In3Al2Sb2As3 (#44) (under biaxial strain of +1% in the (010) plane) was studied in N12, where its energy relative to the unstrained cell equals 1.827 meV/atom and its mean in-plane stress, positive in tension equals 1.073 GPa.
TaRhCoPt (#47) (+1% [001] uniaxial strain, lateral dimensions fixed) was studied in r2SCAN-L, where its density of states within about 0.2 eV of the Fermi level equals 0.330 states/eV per atom, its mean Fermi velocity equals 3.888 10⁵ m/s, its spin polarisation near the Fermi level equals -67.90 % and its largest spin moment on one atom equals 0.935 μB.
CrMnPt6 (P4/mmm) was studied in PBEsol, where its volume equals 14.5 Å³/atom.
SrSb4O6Br2 (#139) (under biaxial strain of -0.75% in the (001) plane) was studied in SevenNet-l3i5+D3(BJ) (machine-learned potential), where its volume equals 17.5 Å³/atom.
Within r2SCAN+D3(BJ), C12H4P2Se2 (#2) is found to have a formation energy of 0.38 eV/atom.
Measurements on Li2MoO4 (R-3) find a volume of 13.49 Å³/atom (150 K, diffraction). Within SevenNet-l3i5 (machine-learned potential), spinel lithium orthomolybdate is found to have a volume of 11.2 Å³/atom.
YAu2Al (#225) was studied in r2SCAN (remark: doubtful), where its mean Fermi velocity equals 8.508 10⁵ m/s.
3R-CaSi2 (R-3m) was studied in r2SCAN, where its elastic Debye temperature equals 542.7 K.